In3AlAs3N [R3m]
functional: PBEsol
density of electronic states g(E) within roughly 0.2 eV on either side of the Fermi level: 0.085 states/eV per atom

monoclinic ScY2AlO6 [C2/m, no. 12]
functional: MACE-MPA-0 (machine-learned potential)
Hill shear modulus: 65.45 GPa
polycrystalline Young's modulus (Hill): 173.2 GPa
VRH Poisson's ratio: 0.323
longitudinal wave speed cL in a polycrystal: 7.133 km s⁻¹
S-wave velocity of the polycrystalline material: 3.644 km s⁻¹
θD from elastic constants: 536.2 K

HfFe5 [F-43m], +1.2% uniaxial strain along [110]
functional: HSE06
magnetization M: 2.0 Bohr magnetons per atom

cubic VRhSn [F-43m, no. 216]
functional: GW (G₀W₀@r²SCAN)
computed Eg (direct): 1.425 eV

monoclinic SnBrI [C2/m, no. 12]
functional: DD-RSH-CAM
computed Eg (direct): 2.926 eV

tetragonal Mg2RuPtCu4 [I4/mmm, no. 139]
functional: PBEsol+DMFT
largest screened d-shell local moment in the paramagnetic phase: 0.521 μ_B
max. instantaneous d moment: 1.426 μ_B
mass enhancement m*/m: 1.493

WMoPt2Al4 [Pmmm]
functional: AM05
average volume per atom: 15 Å³/atom

CdI2-type silicon(IV) sulfide [P-3m1, no. 164], -0.5% uniaxial strain along [11-20]
functional: r²SCAN+D3(BJ)
strain energy: 0.297 meV atom⁻¹
uniaxial normal stress (compression negative): -1.056 GPa

tetragonal MgHfPt4Zn2 [P4/mmm, no. 123]
functional: PBEsol
remark: without LO-TO splitting
highest-frequency Γ mode without LO–TO splitting: 303 cm^-1

15R-carborundum
functional: MACE-MPA-0 (machine-learned potential)
wavenumber of the lowest-lying optical phonon at the Brillouin zone centre (negative if imaginary): 157.1 cm^-1

monoclinic Ta9Sn2Pb [C2/m, no. 12], -1.2% biaxial strain in the (100) plane
functional: PET-OMAD-S (machine-learned potential)
wavenumber of the lowest-lying optical phonon at the Brillouin zone centre (negative if imaginary): 38.60 cm^-1

cubic Co4N (tetracobalt nitride) [Pm-3m, no. 221], +2.4% biaxial strain in the (001) plane
functional: SevenNet-l3i5 (machine-learned potential)
remark: without LO-TO splitting
highest-frequency Γ mode without LO–TO splitting: 434 cm^-1

trigonal Rb2LiAlF6 [P-3m1, no. 164]
functional: AM05
wavenumber of the lowest-lying optical phonon at the Brillouin zone centre (negative if imaginary): 53.24 cm^-1

tetragonal K2BeO2 [I4/mmm, no. 139]
functional: PBEsol
elastic tensor component C33: 91.96 GPa
elastic tensor component C44: 7.26 GPa
VRH Poisson's ratio: 0.324
longitudinal wave speed cL in a polycrystal: 4.942 km s⁻¹
S-wave velocity of the polycrystalline material: 2.522 km s⁻¹
θD from elastic constants: 322.4 K

argutite (germanium oxide), +0.8% uniaxial strain along [110]
functional: PBEsol
computed band gap Eg: 1.6 eV
measured: unstrained GeO2 (rutile, P42/mnm): band gap 4.68 eV (10 K, optical absorption)

monoclinic Hf2SnS4TeSe [Cm, no. 8], +1.12% shear strain between [100] and [010]
functional: r²SCAN+D3(BJ)
wavenumber of the lowest-lying optical phonon at the Brillouin zone centre (negative if imaginary): 45.52 cm^-1

TiPd7 [Fm-3m], -1.5% biaxial strain in the (001) plane
functional: HSE06
average volume per atom: 15 Å³/atom

orthorhombic Cd3Zn2Se2S2Te [Imm2, no. 44]
functional: SevenNet-l3i5 (machine-learned potential)
Hill shear modulus: 17.27 GPa
polycrystalline Young's modulus (Hill): 46.53 GPa
highest Γ-point phonon frequency of the simulation cell: 282.4 cm^-1
formation energy referenced to the Imm2 phases of Cd3Zn2Se4Te and Cd3Zn2S4Te: -2.014 meV atom⁻¹
VRH Poisson's ratio: 0.347
longitudinal wave speed cL in a polycrystal: 3.816 km s⁻¹

hexagonal Pt3Rh [P-6m2, no. 187], on the lattice of Pt3Au
functional: PBEsol
magnetization M: 0.1 Bohr magnetons per atom

orthorhombic Ti3Mo [Immm, no. 71]
functional: r²SCAN+SOC
average volume per atom: 17 Å³/atom

orthorhombic ZnV2O6 (zinc metavanadate) [Amm2, no. 38]
functional: r2SCAN
electron band mass: 1.77 m_e

α-titanium [P63/mmc, no. 194], +1.8% shear strain between [0001] and [11-20]
functional: HSE03
computed band gap Eg: 0.0 eV
measured: unstrained Ti (P63/mmc): band gap 0 eV (a metal, no gap)

CaNbO3 [R-3c]
functional: TPSS
density of electronic states g(E) within roughly 0.4 eV on either side of the Fermi level: 0.338 states/eV per atom

monoclinic Li3H3As2 [Pm, no. 6]
functional: HSE06
computed band gap Eg: 2.6 eV